formula & space group & method & remark & result & lab value \\
\hline
C3Ge2Si & #44 & r2SCAN & - & hole mass (harmonic mean over directions) 0.307 m_e & - \\
copper aluminum oxide & #33 & r2SCAN & doubtful & hole mass (harmonic mean over directions) 5.984 m_e & CuAlO2 (delafossite 3R, R-3m): hole mass = 0.9 m_e (single crystal, in the basal plane, 300 K, ARPES) \\
Sr2CaBN3 & P4/mmm & PBEsol & doubtful & hole mass (harmonic mean over directions) 0.623 m_e & - \\
Mg4STe3 & R3m & LDA & - & hole mass (harmonic mean over directions) 0.441 m_e & - \\
CdSiS3 & R-3 & rVV10 & - & hole mass (harmonic mean over directions) 0.674 m_e; shear modulus (Hill average) 18.35 GPa; Young's modulus (Hill average) 50.79 GPa; elastic constant C11 143.6 GPa; elastic constant C12 70.48 GPa & - \\
CdScAsSe & #160 & PBEsol & - & hole mass (harmonic mean over directions) 1.614 m_e; shear modulus (Hill average) 9.83 GPa; Young's modulus (Hill average) 27.81 GPa; elastic constant C11 70.13 GPa; elastic constant C12 47.49 GPa & - \\
LaHgO6I & P312 & r2SCAN+D3(BJ) & - & hole mass (harmonic mean over directions) 3.529 m_e & - \\
AlNbO4 & Cmmm & PBEsol & - & hole mass (harmonic mean over directions) 1.650 m_e; shear modulus (Hill average) 118.7 GPa; Young's modulus (Hill average) 301.9 GPa; Poisson's ratio (Hill average) 0.272; longitudinal speed of sound in a polycrystal 8.762 km/s & - \\